Calculated properties

dehydrated amorphous SiO2 with strained, exposed Si sites and 1.4 free OH/nm², surface Si atom (bonded to 4 O, and to O of the adsorbate; 1.5 Å below the adsorbate-free surface's top heavy atom) beside intact adsorbed CF3COOH, coverage 0.69 per nm²
functional: r2SCAN on r2SCAN+rVV10 geometries
remark: one small patch, and a learned potential made the glass; the surface is metastable, as it has a lower form; at best metastable, as a reacted form is lower
atoms-in-molecules (AIM) charge on Si in the ground state: 3.23 e
Bader atomic charge q(Si) in the core-hole final state, hole charge counted: 3.35 e

single Cl dopant replacing a host atom 2.1 Å under the Cu(111) surface
functional: rev-vdW-DF2
remark: this method missed its lab check on pure metals
E_f(Cl_Cu) vs. HCl(g) − 0.5 H2(g) and solid Cu: 2.02 eV
energy of segregation from the corresponding site 4.1 Å deep to this site (negative if favorable): -0.16 eV

W(110) with its terrace covered by 0.9 Cl per nm², etch step *WOCl + *Cl → WOCl2(g) (the W is an adatom, and takes Cl from the terrace), 1.13 nm² cell
functional: RPBE//r2SCAN+rVV10
remark: not checked against measurements
ΔE_rxn (to adsorbed products): 0.72 eV
energy of reaction forming the adsorbed product, lowest-energy structure found: 0.71 eV

β-Si3N4 (P63/m), Ge replacing N, charge 0, spin 1/2, on the N site with 3 Si at a mean 1.73 Å, about C3h symmetry, nucleus: Si with 4 N at 1.74 to 1.76 Å, 3.37 Å from the atom with the most spin, mean of 6 alike
functional: HSE06 hybrid DFT
remark: this charge is never the stable one; the isotropic part lacks core polarization
smallest-magnitude principal value of the ²⁹Si hyperfine tensor: 1.89 MHz
intermediate-magnitude principal value of the ²⁹Si hyperfine tensor: 2.57 MHz
largest-magnitude principal value of the ²⁹Si hyperfine tensor: 2.82 MHz

adsorption system of TiCl4 on hydroxylated ZrO2(-111) (monoclinic phase), 4.5 bridging OH nm^-2, coverage 0.75 per nm², intact
functional: HSE06-D3//r2SCAN+rVV10
remark: not checked against measurements; a bond of the surface opens
adsorbate binding energy E_b (more negative = stronger binding): -3.32 eV

pyridine(ads) on the bare (0001) facet of Ti, coverage 0.84 per nm², intact
functional: vdW-DF2
length of the shortest adsorbate-to-surface N-Ti bond: 2.14 Å

amorphous Al2O3 surface with an OH density of 7.2 nm⁻², reaction [C2H2N3]* + Mo(CO)6 → [C2H2N3]Mo(CO)5* + CO at a full inhibitor layer of 1,2,4-triazole (bound by triazole + OH* → C2H2N3* + H2O; 2.7 per nm²), less one molecule per cell,, 1.11 nm² cell, gas at 10 Pa
functional: transition-state theory on r2SCAN+rVV10
remark: not checked against measurements; an unconfirmed saddle; one patch of a glass that a learned potential made; the separated products may be too high; the slab has a lower form; with estimated vibrations
log₁₀ of the net reaction rate per surface site (s⁻¹) at 150 °C, side reactions ignored: -9.2
log₁₀ of the net reaction rate per surface site (s⁻¹) at 250 °C, side reactions ignored: -7.4
log₁₀ of the net reaction rate per surface site (s⁻¹) at 350 °C, side reactions ignored: -6.1

isolated slab with 5 metal-atom layers built from bulk non-polar Pbcn Hf0.5Zr0.5O2 in the (011) orientation, indexed on a 4.9 × 5.7 × 5.2 Å cell, Hf and Zr in alternate planes, bare
functional: r2SCAN+rVV10
remark: not checked against measurements; it may have no barrier to the lower form; only metastable
average bond length d_avg of O coordinated to 2 metal atoms at the surface with higher E_vac: 1.99 Å
average Bader charge of O bonded to 2 cations at the surface with the higher vacuum level: -1.27 e
average bond length d_avg of O coordinated to 3 metal atoms at the surface with higher E_vac: 2.10 Å
average Bader charge of O bonded to 3 cations at the surface with the higher vacuum level: -1.29 e

CaNiGe2 (Cmcm), axes c < a < b
functional: r2SCAN meta-GGA
unit-cell parameter a: 4.213 Å
b lattice parameter: 17.067 Å
c: 4.053 Å
observed: a = 4.221, b = 17.375, c = 4.051 Å (single crystal, single-crystal X-ray diffraction, on the paper's own axes)

gaseous Nb(SH)3, name: tris(sulfanyl)niobium
functional: r2SCAN-D4//ωB97X-D3(BJ)
remark: not checked against measurements
vertical photodetachment energy of the anion in its rearranged form: 2.37 eV

phosphosilicate glass with one P to eight Si (modelled as Si32P4O74), reaction Si-O + H2 → Si-H + H-O of one molecule with one Si-O bond, at one 1.63 Å bond picked for a low transition state, with the attacked Si bonded to 4 O, and the leaving O to 2 Si at an angle of 127° to the bond
functional: transition-state theory on r2SCAN+rVV10
remark: not checked against measurements; the glass is a bond-switching model; may be several orders of magnitude too high; no tunnelling or back reaction
log10(k/s⁻¹) at 25 °C, with the molecule already next to the bond: -25.9
base-10 logarithm of the per-bond reaction rate in s⁻¹ under equilibrium with the gas phase (p = 1 bar, T = 25 °C): -28.2

amorphous In-Ga-O with In:Ga = 1:1, O atom (bonded to 1 In and 2 Ga; 3.62 Å from the defect) at an O vacancy holding one H (charge +1; as H on metal; the missing O was bonded to 1 In and 2 Ga; nearest metals Ga at 1.8 Å, In at 2.0 Å, Ga at 2.7 Å, Ga at 3.0 Å and In at 3.2 Å)
functional: LAK on r2SCAN geometries
remark: such values missed their lab check; a learned potential made the glass
C_Q(¹⁷O): 4.88 MHz

halite-structured AlN with a cation-site Zn occupancy of 12.5% and compensating nitrogen vacancies making up 4.17% of the N sublattice, stress-free, one quasi-random Al42Zn6N46 cell
functional: DFT (PBEsol)
remark: the same calculation in r2SCAN+rVV10 missed its lab check
energy above the wurtzite phase: 250.0 meV per formula unit

the reactant complex of the gas-phase insertion SiH2Cl2 + SiH2 → SiH2ClSiH2Cl, singlet
functional: PBE0-D3(BJ)//ωB97X-D3(BJ)
remark: not checked against measurements
H(298 K) − ΣH(free reactants, 298 K): -102.4 kJ/mol

amorphous Ga-Zn-O with Ga:Zn = 1:1, O atom (bonded to 2 Ga and 1 Zn at 1.82 to 1.96 Å), defect-free, quenched sample 2
functional: r2SCAN meta-GGA
remark: such values missed their lab check; a learned potential made the glass
C_Q(¹⁷O): 5.01 MHz
EFG asymmetry parameter η: 0.62

γ-Ir2Zn11
functional: rev-vdW-DF2
maximum phonon frequency without LO-TO splitting: 236 cm⁻¹
zero-point energy: 0.024 eV/atom
vibrational contribution to the molar entropy at 298 K, per mole of formula units: 512.7 J/(mol K)

BCl3 on the rutile SnO2 (110) surface, bare, coverage 0.78 per nm², intact
functional: rev-vdW-DF2//r2SCAN+rVV10
remark: not checked against measurements; depends on the slab's thickness; at best metastable, as a reacted form is lower in r2SCAN+rVV10
adsorbate binding energy E_b (more negative = stronger binding): -0.79 eV

pristine molybdenum (110) substrate, As atom (bonded to 4 Mo of the surface) of reacted AsH3 (split into As (on Mo) and 3 × H (on Mo)), coverage 0.89 per nm²
functional: RPBE ΔSCF on r2SCAN+rVV10 geometries
remark: its lab check passed, but had no case like this; its calibration, in a metal, may not carry over; other products may be lower
E_B(As 3d5/2) (E_F = 0, calibrated to one experimental line): 40.24 eV

BN (F-43m), coherent twin boundary on (111), a rotation twin, under 3% tensile strain along the plane's normal, counting the work against that constant stress
functional: r2SCAN meta-GGA
remark: not checked against measurements
fault energy per unit area: 45.7 mJ/m²

gas-phase dissociative ionization e⁻ + WF5(NEt2) → WF4(NEt2) + F⁺ + 2 e⁻
functional: r2SCAN-D4//ωB97X-D3(BJ)
remark: not checked against measurements
0 K thermochemical threshold energy: 22.36 eV

acid hydrolysis of the Si–N bond in the SiBN cluster model Si(NH2)3-NHBH2 by aqueous H3O⁺, 3 further explicit waters, etchant at 1 mol/L, associative path
functional: B3LYP-D4/C-PCM
remark: this method missed its lab check; probably overstates the barrier, as another protonated group would leave first; ωB97M-V's Si-N barriers are far below those from measured etch rates
Gibbs free energy increase at 25 °C between the two points that define the ωB97M-V barrier: 116.9 kJ/mol

Bi7Cu4S12 (C2/m), r2SCAN structure, axes b < c < a
functional: HSE06 hybrid DFT
average carrier speed at the Fermi level: 5.90 ×10⁵ m/s

bare AlN(10-10), band of the antisymmetric C-H stretch of CH3 bonded to N (4 modes per cell) at the reacting site after the step SiMe3(NMe2) → SiMe3* + NMe2*, 0.9 nm² cell
functional: DFT (PBEsol)
remark: not checked against measurements; the product may have lower forms; rough, from few k-points
infrared intensity per cell, sum of the two in-plane polarizations: 350 km/mol

slab model of the monoclinic HfO2 (-111) surface (P21/c, free-standing, 5 cation layers), with 1 NH3 taken up on each face per 44 Å² cell
functional: one-shot HSE06 on r2SCAN+rVV10 orbitals and geometries
remark: not checked against measurements; sensitive to the arrangement of H
ionisation energy minus that of the adsorbate-free film (taken from the bulk valence band edge, mean of both sides): -1.60 eV